Crystal; Symmetry; measured; Theory; Remark; Formation energy from the elements [eV atom⁻¹]
Pt2PdMg4; R-3m; -; DFT (r2SCAN); -; -0.8
Rh3In4; R-3m; -; SCAN; doubtful: it includes the strain energy of another functional's geometry; -0.5
ReCs3H6; Fm-3m; -; SCAN; doubtful: it includes the strain energy of another functional's geometry; -0.1
SnSSe; P2; -; r²SCAN+D3(BJ); -; -0.4
YLaGeN2O2; P3m1; -; DFT (PBEsol); -; -1.8
Al2NiFe; P4/mmm; AlFe0.5Ni0.5 (alloy, Pm-3m): formation enthalpy -89 kJ/mol, or -0.4612 eV/atom (high-temperature direct synthesis calorimetry); SevenNet-0 (machine-learned potential); -; -0.6
CuUAs2; P4/nmm; -; DFT (r2SCAN); doubtful: it includes the strain energy of another functional's geometry; -0.7
ZrMgNa2SeS3; Pm; -; hybrid DFT (HSE06); doubtful: it includes the strain energy of another functional's geometry; -1.5